First-principles data

C6H10N2O4 (Ibam, orthorhombic), pressurized to 4 GPa by HSE06+D3 => theoretical smallest valence-to-conduction band gap at the same k-point 2.397 eV
C8H10N2 (P2_1/c, monoclinic) by rVV10 => theoretical smallest valence-to-conduction band gap at the same k-point 5.947 eV
Ba3MgTa2O9 (P-3m1, trigonal) by HISS => theoretical smallest valence-to-conduction band gap at the same k-point 5.916 eV, hole conductivity effective mass (directional harmonic mean) 1.224 m0
RbPbBr3 (R-3c, rhombohedral) by GW (G0W0@PBE) => theoretical smallest valence-to-conduction band gap at the same k-point 3.398 eV
Rb2HgSnSe4 (I-42m, tetragonal), same cell size and shape as K2HgSnSe4 by r2SCAN meta-GGA => theoretical smallest valence-to-conduction band gap at the same k-point 1.977 eV
Cs2Au2SeS5 (C2, monoclinic) by revM11 => theoretical smallest valence-to-conduction band gap at the same k-point 7.705 eV
AlSe2 (P1, triclinic) by DD-r²SCANH => theoretical smallest valence-to-conduction band gap at the same k-point 2.372 eV
La2Te2S (R-3m), +1.5% biaxial strain in the (0001) plane by HSE06+D3 => theoretical smallest valence-to-conduction band gap at the same k-point 1.989 eV, hole conductivity effective mass (directional harmonic mean) 1.217 m0, strain energy Es 2.890 meV per atom, half-trace of the in-plane stress tensor (compression negative) 0.842 GPa
Yb6O6SeS2 (P-31m, trigonal) by r²SCAN50 (remark: 4f levels left out) => theoretical smallest valence-to-conduction band gap at the same k-point 6.307 eV
Li2BaPH (Cmcm, orthorhombic) by evGW0@r²SCAN => theoretical smallest valence-to-conduction band gap at the same k-point 2.366 eV
InS (Pnnm, orthorhombic) by DD-RSH-CAM => theoretical smallest valence-to-conduction band gap at the same k-point 2.784 eV [experiment: smallest direct gap 2.44 eV (single crystal, 300 K, optical measurements)]
paraelectric thiourea (CH4N2S), pressurized to 4 GPa by DD-r²SCANH => theoretical smallest valence-to-conduction band gap at the same k-point 5.471 eV
CHN5O3 (Cc, monoclinic) by PBE0 => theoretical smallest valence-to-conduction band gap at the same k-point 5.645 eV
α-cristobalite GeO2 (P4_12_12, tetragonal) by GGA-PBEsol => theoretical smallest valence-to-conduction band gap at the same k-point 3.379 eV [experiment: GeO2 (rutile, P42/mnm): optical gap 5.35 eV (direct-allowed transition)]
HfZr2Pt4Bi4 (I-42m, tetragonal) by HSE06 hybrid DFT (remark: doubtful: two programs disagree under PBEsol) => theoretical smallest valence-to-conduction band gap at the same k-point 1.109 eV
GaAl4As5 (I-4m2, tetragonal), -1% strain applied along the [110] axis by HSE06 hybrid DFT => theoretical smallest valence-to-conduction band gap at the same k-point 2.146 eV, hole conductivity effective mass (directional harmonic mean) 0.292 m0, strain energy Es 0.648 meV per atom, uniaxial normal stress (compression negative) -0.797 GPa
C6H16O14 (P-1) by HLE16 => theoretical smallest valence-to-conduction band gap at the same k-point 6.691 eV
RbF (Fm-3m), on the lattice of CsF by GW (G0W0@PBE) => theoretical smallest valence-to-conduction band gap at the same k-point 8.371 eV [experiment: unstrained RbF (rock salt, Fm-3m): band gap 10.3 eV (mostly low-temperature values)]
GeAsSe (Pnna, orthorhombic), +4.5% [100] uniaxial strain, lateral dimensions fixed by TPSSh => theoretical smallest valence-to-conduction band gap at the same k-point 2.115 eV
hexagonal La2O2S (P-3m1, trigonal) by WC => theoretical smallest valence-to-conduction band gap at the same k-point 3.057 eV
C14H8Hg2I4S6 (P-1, triclinic), (001) in-plane biaxial strain of +2.25%, no out-of-plane cell relaxation by r²SCANh => theoretical smallest valence-to-conduction band gap at the same k-point 2.774 eV
Cs2K2Zn4Sb3P (Cm), +0.8% uniaxial strain along [001] by HSE06 hybrid DFT => theoretical smallest valence-to-conduction band gap at the same k-point 0.743 eV, strain energy Es 0.421 meV per atom, uniaxial normal stress (compression negative) 0.576 GPa
K2NiF4-type Ca2GeO4 (I4/mmm, tetragonal), biaxially strained by +0.75% in the (001) plane by B1WC => theoretical smallest valence-to-conduction band gap at the same k-point 5.277 eV
LiSb3O4Cl2 (Amm2, orthorhombic) by r2SCAN meta-GGA => theoretical smallest valence-to-conduction band gap at the same k-point 2.995 eV
As2Sb2Se3Te3 (P2/m) by HSE06+D3(BJ) => theoretical smallest valence-to-conduction band gap at the same k-point 0.413 eV, hole conductivity effective mass (directional harmonic mean) 0.202 m0
C20H16Br2 (P-1, triclinic), (001) in-plane biaxial strain of +1.6%, no out-of-plane cell relaxation by DSH => theoretical smallest valence-to-conduction band gap at the same k-point 5.836 eV
AsPTe3 (C2/m, monoclinic) by HSE06+D3(BJ) => theoretical smallest valence-to-conduction band gap at the same k-point 0.246 eV
CuAl2PSe2 (I-4m2, tetragonal), same cell size and shape as CuAl2PTe2 by TASK => theoretical smallest valence-to-conduction band gap at the same k-point 1.610 eV
CdZn3O4 (Cm, monoclinic) by LAK => theoretical smallest valence-to-conduction band gap at the same k-point 0.966 eV [experiment: CdZn3O4 (alloy, P63mc): band gap 2.46 eV (film, near-band-edge luminescence)]
Y3ScO6 (R3), -0.8% uniaxial strain along [0001] by revM11 => theoretical smallest valence-to-conduction band gap at the same k-point 11.55 eV
SrCaO2 (R-3m, rhombohedral) by GGA-PBEsol => theoretical smallest valence-to-conduction band gap at the same k-point 3.470 eV
CdB2O4 (I4/m, tetragonal), same cell size and shape as MgB2O4 by PBEsol+D3(BJ) => theoretical smallest valence-to-conduction band gap at the same k-point 3.788 eV